DFT results

| Compound | Space group | Case | Theory | Remark | Top optical phonon [cm-1] | observed |
|---|---|---|---|---|---|---|
| ZnPdTi₂ | P4/mmm, tetragonal | biaxial ε_∥ = -1%, (001) plane | DFT-PBEsol | without LO-TO splitting | 255 | - |
| silicon(IV) oxide | P3₁21, trigonal | - | DFT-PBE | without LO-TO splitting | 1139 | highest zone-centre phonon 1157 cm⁻¹ (1.5 K, infrared reflectivity fit) |
| CsRbYTlCl6 | F-43m | - | PET-MAD-S 1.6 (machine-learned potential) | without LO-TO splitting | 287 | - |
| TaVO₄ | Cmc2₁, orthorhombic | - | PET-OMat-S (machine-learned potential) | not the ground state; without LO-TO splitting | 959 | - |
| MgGeSSe | R3m, rhombohedral | - | DFT-PBE | without LO-TO splitting | 249 | - |
| rock-salt caesium chloride | - | 4 GPa | LAK | without LO-TO splitting | 156 | CsCl (Pm-3m): highest zone-centre phonon 101 cm⁻¹ (film, far-infrared transmission) |
| rock-salt columbium carbide | - | biaxial ε_∥ = -2.4%, (001) plane | DFT-r2SCAN | without LO-TO splitting | 582 | unstrained NbC (Fm-3m): zone-centre TO phonon 17 THz, or 567 cm⁻¹ (zone-centre optical mode, TO and LO not distinguished) |
| MoTiLi₂O₆ | R3̄, rhombohedral | cell parameters taken from Li₂HfMoO₆ | DFT (LDA) | without LO-TO splitting | 832 | - |
| ZnSnTe₂ | P4̄m2, tetragonal | - | PET-MAD-S 1.6 (machine-learned potential) | without LO-TO splitting | 160 | - |
| Mg2SiGeO6 | R3 | +1.5% biaxial strain in the (0001) plane, other dimensions held | DFT (LDA) | without LO-TO splitting | 721 | - |
| V₂TiHfO₈ | C222, orthorhombic | - | CHGNet 0.3.0 (machine-learned potential) | without LO-TO splitting | 734 | - |
| ZnMn | Pm3̄m, cubic | - | PET-OMat-S (machine-learned potential) | not the ground state; without LO-TO splitting | 225 | - |
| InGaSeTe | P-6m2 | at 4 GPa | PBE+D3(BJ) | without LO-TO splitting | 294 | - |
| rock-salt LaAs | Fm-3m | -1% biaxial strain in the (001) plane | DFT-PBEsol | without LO-TO splitting | 141 | - |
| Pt₂Al | I4/mmm, tetragonal | - | DFT-r2SCAN | without LO-TO splitting | 353 | - |
| ScInGaN3 | P-3m1 | - | PET-OMAD-S (machine-learned potential) | without LO-TO splitting | 643 | - |
| GaInN₂ | P4̄m2, tetragonal | - | PET-OMat-S (machine-learned potential) | without LO-TO splitting | 589 | - |
| ZnIn2Se4 | I-4 | +1.5% biaxial strain in the (001) plane | DFT-PBEsol | without LO-TO splitting | 210 | - |
| Mg2Cd2CaZnSe6 | Cm | - | DFT-PBEsol | without LO-TO splitting | 296 | - |
| Li₂AuAsTe₄ | P4̄2m, tetragonal | - | SevenNet-l3i5 (machine-learned potential) | without LO-TO splitting | 338 | - |
| indium(II) selenide | - | free-standing 2D crystal, biaxially strained in plane by +2% | DFT-PBE | without LO-TO splitting | 208 | - |
| hcp scandium | - | 6 GPa | DFT-PBE | without LO-TO splitting | 256 | Sc (P63/mmc) at ambient pressure: highest zone-centre phonon 230.5 cm⁻¹ (inelastic neutron scattering) |
| cubic dirubidium sulfide | - | 3 GPa | DFT-PBE | without LO-TO splitting | 177 | - |
| In₂SeS | - | free-standing 2D crystal, biaxially strained in plane by +2% | DFT (LDA) | without LO-TO splitting | 268 | - |
| SiC₇ | P4̄3m, cubic | biaxially strained by +2.4% in the (001) plane, cell otherwise fixed | GFN1-xTB (tight binding) | without LO-TO splitting | 1165 | - |
| Ga₂TeSe | R3m, rhombohedral | biaxial ε_∥ = -0.5%, (0001) plane | MACE-MPA-0+D3(BJ) (machine-learned potential) | without LO-TO splitting | 266 | - |
| PbInNa₂ | F4̄3m, cubic | - | DFT-PBE | doubtful; without LO-TO splitting | 122 | - |
| NbTa₃S₈ | - | free-standing 2D crystal, biaxially strained in plane by +2% | PET-MAD-S 1.6 (machine-learned potential) | without LO-TO splitting | 363 | - |
| dilithium sulfate | Fddd, orthorhombic | - | DFT-PBEsol | without LO-TO splitting | 1119 | Li2SO4 (P21/c): highest zone-centre phonon 1194 cm⁻¹ (Raman) |
| Mg2ZrSnO6 | P4/mmm | - | WC | without LO-TO splitting | 862 | - |
| Hf3ZrO8 | Pmm2 | at 4 GPa | DFT-PBEsol | without LO-TO splitting | 694 | - |
| hexagonal gallium mononitride | - | - | GFN1-xTB (tight binding) | without LO-TO splitting | 461 | highest zone-centre phonon 692 cm⁻¹ (300 K, inelastic x-ray scattering) |